Simulation summary

Calculations on AsC2Hf4S [P-6m2] with LDA (remark: doubtful: it includes the strain energy of another functional's geometry) yield a ΔHf of -1.28 eV atom⁻¹.

With MACE-MPA-0 (machine-learned potential), we obtain for BaSr2CaMg4Co4Sn8 [I4/mmm] (remark: without LO-TO splitting) a top zone-centre optical mode of 318 cm⁻¹.

With HSE06+D3, we obtain for O2SSeTe2 [Pm] ((001) in-plane biaxial strain of +1%) a calculated direct gap Eg,dir of 2.319 eV and a median photon energy hν for optical transitions of 5.166 eV.

With LDA, we obtain for La2CoAlO6 [R-3] a conduction-band effective mass of 1.43 m_0.

Calculations on Al3Ga2NP4 [R3m] with SevenNet-l3i5 (machine-learned potential) yield a ΔHf of -0.52 eV atom⁻¹.

Calculations on famatinite Cu3S4Sb [I-42m] (+0.5% strain applied along the [001] axis) with HSE06 (remark: doubtful) yield a calculated direct gap Eg,dir of 0.473 eV. Measurements on unstrained Cu3S4Sb (famatinite, I-42m) find a band gap of 0.74 eV (298 K).

With revTPSS, we obtain for AuCs5O2Te [P4/mmm] (+0.75% strain applied along the [001] axis) (remark: doubtful) a conduction-band effective mass of 0.59 m_0.

With PBEsol, we obtain for PbTe [P6_3/mmc] (+2% strain applied along the [0001] axis) a 589 nm reflectivity of 62.56 %, an index of refraction n for 589 nm light of 4.951, a k at 589 nm of 4.181, an index of refraction n for 193 nm light of 0.567 and a k at 193 nm of 1.903. When unstrained PbTe (Fm-3m) is measured, the refractive index is 5.48 (at 18520 nm).

Calculations on La3Ag2NiSn3 [P-62m] with r2SCAN yield an atomic volume of 24.9 Å³ per atom.

Calculations on In5AlP5Sb [P3m1] (+1% uniaxial strain along [1-100]) with vdW-DF2 yield an energy relative to the unstrained structure of 0.599 meV per atom and a uniaxial stress (tension positive) of 0.677 GPa.

Calculations on LuCl3 [P63/m] (on the lattice of NpCl3) with HSE06 yield a calculated direct gap Eg,dir of 5.903 eV.

Calculations on C2H2N6O4 [P21/c] (at 2 GPa) with HSE06+D3(BJ) yield a lowest q = 0 optical phonon frequency ν_opt (minus sign if imaginary) of 44.68 cm⁻¹.

Calculations on GaInN2 [R3m] (applied [11-20]–[1-100] shear of +2.4%) with PBEsol yield an energy relative to the unstrained structure of 1.943 meV per atom and a shear stress component of 1.939 GPa.

With LDA, we obtain for C4H12Pb [Pnma] (remark: doubtful: the pseudopotential, basis or grid may have caused an error) a conduction-band effective mass of 0.67 m_0.

Calculations on In5MgZr4 [P4/mmm] with r2SCAN yield a lattice parameter along the a axis of 3.154 angstrom, a cell parameter along the c axis of 22.15 angstrom, a mass density of 7.260 g cm⁻³ and an average nearest-neighbor distance of 3.136 angstrom.

Calculations on AlMn3Te6 [Pm] (at 4.5 GPa) with r2SCAN yield a DOS within ~0.2 eV of EF of 0.382 states/eV per atom, an electron spin polarization in an energy window around EF of 40.59 % and a largest on-site spin moment of 3.624 μB.

With PBEsol, we obtain for Co2RhSc3 [I4/mmm] (ordered, space group I4/mmm, 67% unlike pairs) a magnetization M of 0.03 Bohr magnetons per atom.

With LDA, we obtain for NiAs-type TeTi an atomic volume of 19.7 Å³ per atom. Experiment gives it a volume of 20.34 Å³/atom (diffraction).

Calculations on P2SiSn [I-42d] with MS1 yield a ΔHf of 0.10 eV atom⁻¹.

Calculations on Ni2Cu3 [Immm] (-1% biaxial strain in the (100) plane) with MACE-MPA-0 (machine-learned potential) yield an atomic volume of 11.4 Å³ per atom.

With r2SCAN, we obtain for GeNb [Immm] (+0.75% strain applied along the [100] axis) an atomic volume of 17.7 Å³ per atom.

With PBEsol, we obtain for Fe5MnPd2 [Pmmm] ((001) in-plane biaxial strain of +1%) an atomic volume of 12.6 Å³ per atom.

With HSE06, we obtain for Pb2ZrO2Se2 [I4/mmm] an atomic volume of 20.4 Å³ per atom.

With PET-OMat-S+D3(BJ) (machine-learned potential), we obtain for C20H14N2 [P-1] (at 2 GPa) (remark: doubtful: it relaxed to a cell whose proportions differ from the given one's by over 8%) an atomic volume of 8.2 Å³ per atom. As measured, C20H14N2 (P-1) at ambient pressure has a volume of 9.28 Å³/atom (296 K, diffraction).

With PBEsol, we obtain for Al4Co4TaTi3 [Pmm2] a ΔHf of -0.28 eV atom⁻¹.

With PBEsol, we obtain for K3NiO2 [P4_2/mnm] ((110) in-plane biaxial strain of -2%) a lattice parameter along the a axis of 5.983 angstrom, a cell parameter along the c axis of 6.768 angstrom, a mass density of 2.852 g cm⁻³, an average nearest-neighbor distance of 2.191 angstrom, a shortest O–neighbor distance in the first coordination shell of 1.732 angstrom and a longest O–neighbour distance in the first coordination sphere of 1.750 angstrom.

With r²SCAN+D3(BJ), we obtain for S4VW [Cmm2] (cell parameters taken from WMoS4) a DOS within ~0.2 eV of EF of 0.434 states/eV per atom.

Calculations on Hg2MgSeTe3Zn [Pm] with PBEsol yield an atomic volume of 30.8 Å³ per atom.

With PBEsol, we obtain for In2NZr6 [P4/mmm] (cell parameters taken from Ti6In2N) a DOS within ~0.2 eV of EF of 0.808 states/eV per atom.

With PBEsol+DMFT, we obtain for AuPd5 [C2/m] (at 16 GPa) a largest persistent d-electron local moment in the paramagnet of 0.129 μB, a max. d-shell μ_inst of 0.732 μB and a QP mass enhancement of 1.206.

Calculations on MgPd2Zr [Cmmm] ((100) in-plane biaxial strain of +3%) with PET-OMAD-S (machine-learned potential) (remark: doubtful: it relaxed to a cell whose proportions differ from the given one's by over 8%) yield an atomic volume of 17.5 Å³ per atom.

Calculations on gamma′-Co3Nb (-1.6% strain applied along the [001] axis) with r2SCAN yield a mass density of 9.647 g cm⁻³, an average nearest-neighbor distance of 2.533 angstrom, a shortest Nb–neighbor distance in the first coordination shell of 2.533 angstrom, a longest Nb–neighbour distance in the first coordination sphere of 2.560 angstrom and an average Poisson strain of 0.528 %.